First-principles data

In6N3PAs2 in P31m, at 6 GPa by PET-MAD-S 1.6 (machine-learned potential) -> atomic volume 19.8 A^3/atom
tetragonal CdMgSe$_2$ in P$\bar{4}$m2, no. 115 by GGA-PBEsol -> atomic volume 27.2 A^3/atom
rhombohedral TiHfN$_2$ in R$\bar{3}$m, no. 166 by PET-OMat-S (machine-learned potential) -> atomic volume 10.7 A^3/atom
monoclinic WSrMg$_2$O$_6$ in C2/m, no. 12 by GGA-PBEsol -> atomic volume 13.3 A^3/atom
tetragonal Mg$_2$Na$_2$SbAs in P4mm, no. 99, superlattice with 1/1 periodicity by BEEF-vdW -> atomic volume 25.7 A^3/atom
trigonal Sn$_4$Te$_5$Se$_3$ in P3m1, no. 156 by BEEF-vdW -> atomic volume 30.4 A^3/atom
trigonal ZnHgCd$_4$Te$_6$ in P3m1, no. 156 by r2SCAN meta-GGA -> atomic volume 34.2 A^3/atom
orthorhombic PdF$_4$ in Fdd2, no. 43 by r2SCAN meta-GGA -> atomic volume 12.5 A^3/atom [observed: volume 12.57 Å³/atom (diffraction)]
tetragonal RuSrO$_3$ in I4/mcm, no. 140, under uniaxial strain of +1% in the [001] direction by MACE-MPA-0 (machine-learned potential) -> atomic volume 12.6 A^3/atom [observed: unstrained RuSrO3 (Pnma): volume 12.08 Å³/atom (diffraction)]
monoclinic SnSiGe$_2$ in Pm, no. 6 by OFR2 -> atomic volume 24.5 A^3/atom
tetragonal Cu$_3$AuNi$_2$ in P4/mmm, no. 123 by GGA-PBEsol -> atomic volume 11.9 A^3/atom
monoclinic AlCu$_2$ in C2/m, no. 12 by SG4 -> atomic volume 12.5 A^3/atom
monoclinic HfMg$_2$S$_3$O in Cm, no. 8 by HSE06 hybrid DFT -> atomic volume 21.2 A^3/atom
HfSnSe4 in Cm by PET-OMat-S+D3(BJ) (machine-learned potential) -> atomic volume 25.2 A^3/atom
rhombohedral AlZr$_6$O in R$\bar{3}$, no. 148 by mBEEF -> atomic volume 19.6 A^3/atom
Ag2ZnGeSe4 in I-4 by rMS-RPBEl -> atomic volume 25.4 A^3/atom
cubic TiZnF$_6$ in Fm$\bar{3}$m, no. 225, ε$_{biax}$ = -3% in the (001) plane by MS-PBEl -> atomic volume 14.5 A^3/atom
orthorhombic NiCoTiHf in Amm2, no. 38 by HSE06 hybrid DFT -> atomic volume 14.5 A^3/atom
CdI2-type SiS$_2$, under uniaxial strain of +2.25% in the [11$\bar{2}$0] direction by HSE06+D3(BJ) -> atomic volume 17.3 A^3/atom [observed: unstrained SiS2 (I-42d): volume 21.34 Å³/atom (diffraction)]
tetragonal AuAgBeGeO$_4$ in I$\bar{4}$, no. 82 by HSE06 hybrid DFT -> atomic volume 11.9 A^3/atom
tetragonal Ir$_2$MnTa in P4/mmm, no. 123 by r2SCAN meta-GGA (remark: doubtful: it relaxed to a cell whose proportions differ from the given one's by over 8%) -> atomic volume 14.9 A^3/atom
tetragonal BiNd$_2$O$_2$ in I4/mmm, no. 139 by HSE06 hybrid DFT -> atomic volume 22.8 A^3/atom
cubic Al$_4$Pt$_4$VTa$_3$ in P$\bar{4}$3m, no. 215 by HSE06 hybrid DFT -> atomic volume 17.8 A^3/atom
hexagonal Al$_3$CoIr$_2$Ti$_3$ in P$\bar{6}$2m, no. 189 by HISS -> atomic volume 14.5 A^3/atom
orthorhombic CuPSe in Pnma, no. 62 by GGA-PBEsol -> atomic volume 18.9 A^3/atom
monoclinic ZnCaSi in C2/m, no. 12 by WC -> atomic volume 19.0 A^3/atom
rhombohedral In$_4$As$_3$Sb in R3m, no. 160 by DFT-LDA -> atomic volume 29.1 A^3/atom
tetragonal In$_4$NP$_2$Sb in P$\bar{4}$m2, no. 115 by SevenNet-l3i5 (machine-learned potential) -> atomic volume 25.3 A^3/atom
zinc-blende BeSe in F-43m, +0.8% biaxial strain in the (110) plane by DFT-LDA -> atomic volume 16.7 A^3/atom
Cu2ZnGeTe4 in I-4, +2% uniaxial strain along [100] by vdW-DF3-opt2 -> atomic volume 27.5 A^3/atom
trigonal In$_2$Ga$_4$PSb$_5$ in P3m1, no. 156 by r2SCAN meta-GGA -> atomic volume 29.4 A^3/atom
FeC2N2SeS in Cm by rVV10 (remark: not the ground state) -> atomic volume 17.5 A^3/atom